Simulation summary

Q: What does PBEsol give for GaAl₃P₃Sb (Cm, #8) (uniaxial [010] strain of -3%, laterally clamped) (remark: without LO-TO splitting)?
A: The highest-frequency Γ mode without LO–TO splitting is 434 cm^-1.

Task: estimate the PET-OMAD-S (machine-learned potential) result for C54 RuAl₂ (P = 8 GPa) (remark: without LO-TO splitting).
Answer: highest-frequency Γ mode without LO–TO splitting 488 cm^-1

Task: estimate the SevenNet-0 (machine-learned potential) result for IrPt2 (P-3m1) (remark: without LO-TO splitting).
Answer: highest-frequency Γ mode without LO–TO splitting 156 cm^-1

Q: What does PBEsol give for SrCaTi₂N₄ (P4mm, #99) (remark: without LO-TO splitting)?
A: The highest-frequency Γ mode without LO–TO splitting is 823 cm^-1.

Task: estimate the PBEsol result for Pt₅SiAs (P4/mmm, #123) (remark: without LO-TO splitting).
Answer: highest-frequency Γ mode without LO–TO splitting 240 cm^-1

Task: estimate the GFN1-xTB (tight binding) result for 3R-NbS2 (R3m) (+4.5% shear strain between [11-20] and [0001]) (remark: doubtful: it relaxed to a cell whose proportions differ from the given one's by over 8%; without LO-TO splitting).
Answer: highest-frequency Γ mode without LO–TO splitting 343 cm^-1
Experiment gives unstrained NbS2 (3-layer polytype, R3m) a highest zone-centre phonon of 450 cm⁻¹ (Raman spectroscopy).

Q: What does HSEsol give for LiAgAl₂S₄ (I-4, #82) (remark: without LO-TO splitting)?
A: The highest-frequency Γ mode without LO–TO splitting is 451 cm^-1.

Q: What does PBEsol give for LiTaTe2 (P63/mmc) (remark: without LO-TO splitting)?
A: The highest-frequency Γ mode without LO–TO splitting is 341 cm^-1.

Task: estimate the PBEsol result for BaCa₄Cd (P4/mmm, #123) (remark: without LO-TO splitting).
Answer: highest-frequency Γ mode without LO–TO splitting 172 cm^-1

Q: What does r2SCAN give for Na4Be4AsP3 (Imm2) (remark: without LO-TO splitting)?
A: The highest-frequency Γ mode without LO–TO splitting is 666 cm^-1.

Q: What does SevenNet-l3i5 (machine-learned potential) give for K2TiTaO6 (Fm-3m) (remark: without LO-TO splitting)?
A: The highest-frequency Γ mode without LO–TO splitting is 808 cm^-1.

Task: estimate the HSE06 result for B2 rhodium aluminide ((110) in-plane biaxial strain of -3%) (remark: without LO-TO splitting).
Answer: highest-frequency Γ mode without LO–TO splitting 350 cm^-1

Q: What does r2SCAN give for Ti₂Ni (I4/mcm, #140) (remark: without LO-TO splitting)?
A: The highest-frequency Γ mode without LO–TO splitting is 288 cm^-1.

Task: estimate the PET-OMAD-S (machine-learned potential) result for TaRhIr₂ (P4/mmm, #123) (remark: without LO-TO splitting).
Answer: highest-frequency Γ mode without LO–TO splitting 207 cm^-1

Q: What does r2SCAN give for PbZn₅S₄Te₂ (Cm, #8) (lattice fixed to that of HgZn₅S₄Te₂) (remark: without LO-TO splitting)?
A: The highest-frequency Γ mode without LO–TO splitting is 333 cm^-1.

Q: What does PET-MAD-S 1.6+D3(BJ) (machine-learned potential) give for Cd₄SeSPo₂ (I-4, #82) (remark: without LO-TO splitting)?
A: The highest-frequency Γ mode without LO–TO splitting is 252 cm^-1.

Q: What does r2SCAN give for CsBC (P-6m2, #187) (remark: without LO-TO splitting)?
A: The highest-frequency Γ mode without LO–TO splitting is 748 cm^-1.

Task: estimate the r2SCAN result for LaPbSbO₆ (P312, #149) (+2% equibiaxial strain in (11-20), other strain components zero) (remark: without LO-TO splitting).
Answer: highest-frequency Γ mode without LO–TO splitting 631 cm^-1

Task: estimate the SevenNet-l3i5+D3(BJ) (machine-learned potential) result for AuTaO₃ (R-3c, #167) (remark: without LO-TO splitting).
Answer: highest-frequency Γ mode without LO–TO splitting 831 cm^-1

Task: estimate the r2SCAN result for Hf₂W₃Mn (R-3m, #166) (remark: without LO-TO splitting).
Answer: highest-frequency Γ mode without LO–TO splitting 296 cm^-1

Task: estimate the r2SCAN result for TiIn₃N₄ (Pm, #6) (remark: without LO-TO splitting).
Answer: highest-frequency Γ mode without LO–TO splitting 589 cm^-1

Q: What does rVV10 give for TiPtS3Se (P3m1) (-1.6% biaxial strain in the (0001) plane) (remark: without LO-TO splitting)?
A: The highest-frequency Γ mode without LO–TO splitting is 343 cm^-1.

Q: What does r2SCAN give for Pb6ZnSTe6 (R3m) (remark: doubtful: the cells may differ in a second way, such as a distortion that only some of them made, so their differences needn't come from the stated change; without LO-TO splitting)?
A: The highest-frequency Γ mode without LO–TO splitting is 193 cm^-1.

Task: estimate the r2SCAN result for Cs₂Au₆Se₃S (Cm, #8) (lattice fixed to that of Fr₂Au₆Se₃S) (remark: without LO-TO splitting).
Answer: highest-frequency Γ mode without LO–TO splitting 322 cm^-1

Task: estimate the LDA result for LiCa₄Ga₃N₆ (Im-3m, #229) (remark: without LO-TO splitting).
Answer: highest-frequency Γ mode without LO–TO splitting 972 cm^-1

Task: estimate the HSE06 result for Cd₂Mg₃S₃Se₂ (R3m, #160) (remark: without LO-TO splitting).
Answer: highest-frequency Γ mode without LO–TO splitting 371 cm^-1

Q: What does PBEsol give for TaVWRu (P4mm) (remark: without LO-TO splitting)?
A: The highest-frequency Γ mode without LO–TO splitting is 307 cm^-1.

Task: estimate the LDA result for LiMoOsAl (F-43m, #216) ((001) in-plane biaxial strain of +2.4%) (remark: without LO-TO splitting).
Answer: highest-frequency Γ mode without LO–TO splitting 489 cm^-1

Q: What does PBEsol give for RuPt (P4/mmm, #123) (remark: without LO-TO splitting)?
A: The highest-frequency Γ mode without LO–TO splitting is 212 cm^-1.

Task: estimate the rVV10 result for SnSe2 (R3m) (remark: doubtful: it relaxed to a cell whose proportions differ from the given one's by over 8%; without LO-TO splitting).
Answer: highest-frequency Γ mode without LO–TO splitting 178 cm^-1

Q: What does PBEsol give for BiCuSeO (P4/nmm, #129) (remark: without LO-TO splitting)?
A: The highest-frequency Γ mode without LO–TO splitting is 416 cm^-1.

Task: estimate the HSE06 result for delta-AuSn (P63/mmc) (+0.5% uniaxial strain along [11-20]) (remark: doubtful: differences from other cells or methods may come from unequal k-meshes, smearings or other settings; without LO-TO splitting).
Answer: highest-frequency Γ mode without LO–TO splitting 158 cm^-1